formula	symmetry	case	method	remark	average volume per atom [A^3/atom]	experimental value
S1 Te1 W1	P$\bar{6}$m2	-	PBE+D3(BJ)	-	20.5	-
Ni4GeSi3	Pm	-	GFN1-xTB (tight binding)	doubtful: it relaxed to a cell whose proportions differ from the given one's by over 8%	13.8	-
Bi2 Cl8 Hg3 S2	C2/m	-	PET-OMAD-S+D3(BJ) (machine-learned potential)	-	25.1	volume = 26.40 Å³/atom (293 K, diffraction)
TiSiO4	Cmmm	-	PBE	-	9.4	-
Ce1 Cs1 O2	P4/mmm	-	MACE-MPA-0 (machine-learned potential)	doubtful: it relaxed to a cell whose proportions differ from the given one's by over 8%	24.9	-
Cl3 Cs1 Cu2	Cmcm	+4.5% equibiaxial strain in (001)	r2SCAN	-	27.8	unstrained Cl3 Cs1 Cu2 (Cmcm): volume = 26.32 Å³/atom (diffraction)
B7 Ga1 N4 P4	Pmm2	-	PET-MAD-S 1.6+D3(BJ) (machine-learned potential)	-	12.7	-
As1 B2 P1	R3m	-	SevenNet-l3i5 (machine-learned potential)	-	12.9	-
Ta4WTiC6	C2/m	-2.4% biaxial strain in the (100) plane	PBE	-	10.6	-
PbZn2PBi	P4mm	-	SCAN	-	25.2	-
Ge1 Si3	Fmm2	-	Tersoff (force field)	-	21.9	-
Br5 Cs2 Cu2 I1	Fmm2	-	PBE	-	34.8	-
Ga3 In1 S1 Se3	P3m1	+1.2% equibiaxial strain in (0001)	PBE+D3(BJ)	-	25.4	-
Si1 Sn3	P3m1	-2.25% [0001] uniaxial strain	PET-OMat-S (machine-learned potential)	-	31.8	-
Hg5Se4Te	I-4m2	-	MACE-MPA-0 (machine-learned potential)	-	32.3	-
O4 Sc2 Zn1	R3m	-	rigid-ion Morse (force field)	-	12.4	-
Ba1 O3 Ti1	R$\bar{3}$	-	WC	-	14.2	Ba1 O3 Ti1 (R3m): volume = 12.83 Å³/atom (diffraction)
Bi1 Ga1 Ge2 Te5	P3m1	P3m1-type order, 20% pairs of dissimilar atoms	rev-vdW-DF2	-	29.0	-
Co1 Hf1 Si4	Amm2	-	PET-OMat-S (machine-learned potential)	-	14.2	-
GeTeO4	Cmmm	-	MACE-MPA-0 (machine-learned potential)	-	12.3	-
Ca1 O6 Sr1 Ti2	Cmcm	-0.75% equibiaxial strain in (010)	PET-MAD-S 1.6 (machine-learned potential)	-	11.4	-
La5Pb3	P63/mcm	-	r2SCAN	-	35.6	-
Ge1 Si1	Pmma	-	PET-OMat-S (machine-learned potential)	-	21.9	-
In1 N2 Sc1	Imma	-	MACE-MPA-0+D3(BJ) (machine-learned potential)	-	11.9	-